{"formula": "InGa2P3", "sg": "No. 156", "xc": "SG4", "volume [Å³ per atom]": 22}
{"formula": "VRu2Zn", "sg": "No. 123", "case": "-1% strain applied along the [110] axis", "xc": "MS-B86bl", "volume [Å³ per atom]": 13}
{"formula": "InAl3AsP3", "sg": "No. 38", "xc": "rev-vdW-DF2", "volume [Å³ per atom]": 23}
{"formula": "AgTeO", "sg": "P1", "case": "-3% biaxial strain in the (001) plane", "xc": "r2SCAN", "volume [Å³ per atom]": 20}
{"formula": "Mg2Y", "sg": "No. 139", "xc": "PET-OMAD-S (machine-learned potential)", "remark": "doubtful: it relaxed to a cell whose proportions differ from the given one's by over 8%", "volume [Å³ per atom]": 25, "lab value": "Mg2Y (P63/mmc): volume 25.47 Å³/atom (diffraction)"}
{"formula": "C15 TaV2", "sg": "No. 227", "case": "-0.8% isotropic strain within the (111) plane", "xc": "HISS", "volume [Å³ per atom]": 15, "lab value": "unstrained TaV2 (Fd-3m): volume 15.29 Å³/atom (diffraction)"}
{"formula": "Ba2ScO3F", "sg": "P4/nmm", "xc": "SevenNet-l3i5+D3(BJ) (machine-learned potential)", "volume [Å³ per atom]": 17}
{"formula": "CsKHgF6", "sg": "No. 156", "xc": "r2SCAN", "remark": "doubtful: two programs disagree under PBEsol", "volume [Å³ per atom]": 18}
{"formula": "YZr3N4", "sg": "Pm-3m", "xc": "r2SCAN", "volume [Å³ per atom]": 13}
{"formula": "PtNiGeSi", "sg": "No. 25", "case": "pressure: 7.5 GPa", "xc": "SevenNet-0 (machine-learned potential)", "volume [Å³ per atom]": 13}
{"formula": "Pt2PdGa", "sg": "No. 69", "xc": "MACE-MPA-0 (machine-learned potential)", "volume [Å³ per atom]": 15}
{"formula": "Ca4BiTe2I", "sg": "No. 139", "xc": "TPSSh", "volume [Å³ per atom]": 34}
{"formula": "AlIn3P3As", "sg": "Pm", "xc": "LDA", "volume [Å³ per atom]": 24}
{"formula": "Sc2AsTe", "sg": "No. 194", "case": "-3% isotropic strain within the (0001) plane", "xc": "PET-OMat-S (machine-learned potential)", "volume [Å³ per atom]": 22}
{"formula": "CaO4", "sg": "P2/m", "xc": "r²SCAN+D3(BJ)", "volume [Å³ per atom]": 12}
{"formula": "La2CdCuSi2", "sg": "P-6m2", "xc": "HSE06", "volume [Å³ per atom]": 23}
{"formula": "IrPtGeSi", "sg": "No. 31", "xc": "HSE06", "volume [Å³ per atom]": 15}
{"formula": "Cs2KLaCl6", "sg": "No. 225", "xc": "PBEsol", "volume [Å³ per atom]": 37}
{"formula": "Al2NP", "sg": "No. 160", "xc": "r2SCAN", "volume [Å³ per atom]": 15}
{"formula": "InGeGaTe3", "sg": "P3m1", "xc": "LDA", "volume [Å³ per atom]": 26}
{"formula": "Ag4S3O3", "sg": "No. 1", "case": "+2% isotropic strain within the (100) plane", "xc": "PBEsol", "volume [Å³ per atom]": 16}
{"formula": "SrNiTeO6", "sg": "No. 149", "case": "+2.4% isotropic strain within the (0001) plane", "xc": "PBEsol", "volume [Å³ per atom]": 13}
{"formula": "TaMnIrTl", "sg": "No. 216", "xc": "HSE06", "volume [Å³ per atom]": 16}
{"formula": "YNiMnZn", "sg": "No. 160", "xc": "SevenNet-l3i5 (machine-learned potential)", "remark": "doubtful: it relaxed to a cell whose proportions differ from the given one's by over 8%", "volume [Å³ per atom]": 18}